At the a calculation of effective masses (r2SCAN on HSE06's structure, without spin-orbit coupling) level, K4NaAlS4 in I222 shows an average hole effective mass of 3.65 m0, an electron density-of-states effective mass of 0.36 m0, an effective electron mass m_n* in the direction of lowest mass of 0.33 m0, a maximum directional electron effective mass of 0.42 m0, an energy separation to the next conduction band at the CBM of 1.64 eV and a DOS effective mass m_d* for holes of 4.40 m0.
At the r2SCAN+D4 level, silver monoiodide (AgI) in P63/mmc shows a V/N of 33.0 Å³ per atom. Experiment gives AgI (P6mm) a volume of 34.45 Å³/atom (diffraction).
According to r2SCAN with independent particles and HSE06's gap, at long wavelengths, ilmenite-type TiSnO3 in R-3 has an IPA birefringence Δn(0) in the static limit of 0.111 and an independent-particle refractive index in the long-wavelength limit of 2.23.
According to an independent-particle absorption spectrum (r2SCAN, shifted to HSE06's gap), Na3Cu3As2 in R-3m has an ε_∞ (IPA) of 11.36, a polarization anisotropy of the absorption onset of 0.48 eV and a theoretical optical absorption edge minus bandgap of 0.28 eV.
At the PBEsol, from the optical spectrum level, C54 titanium disilicide (wavelength: 633, thickness: 10) shows a free-carrier plasma frequency ω_p of 5.14 eV. In experiments on it, the plasma energy is 4.2 eV (Drude fit to optical constants).
At the r2SCAN+rVV10 level, InGeTe3 in R-3 shows a calculated density of 5.95 g/cm^3, a formation energy with respect to competing phases of -28 meV/atom and a cohesive energy E_c of 3.11 eV per atom.
According to r2SCAN, of the electrons alone, at long wavelengths, KNO3 in C2/c has a refr. index of 1.438 and a refractive index anisotropy (Δn) of 0.168. Experiment gives KNO3 (Pnma) a refractive index of 1.335 (at 589 nm, lower of two listed indices). Experiment gives KNO3 (niter, Pnma) a size of the birefringence of 0.172 (single crystal, at 589 nm).
At the r2SCAN+rVV10 level, Mg2Al2Se5 in P-3m1 (temperature: 300) shows a lattice thermal conductivity along the most conductive direction at 300 K (dispersion-corrected r2SCAN) of 8.4 W/mK, an isotropic average of the lattice thermal conductivity tensor at 300 K without isotopic disorder (phonon Boltzmann equation, r2SCAN meta-GGA) of 6.16 W/mK, a four-phonon scattering fraction for heat-carrying modes at 300 K from the Boltzmann transport equation with r2SCAN of 8 % and a mean free path above which phonons carry half of the heat at 300 K (Boltzmann transport, r²SCAN) of 28.8 nm.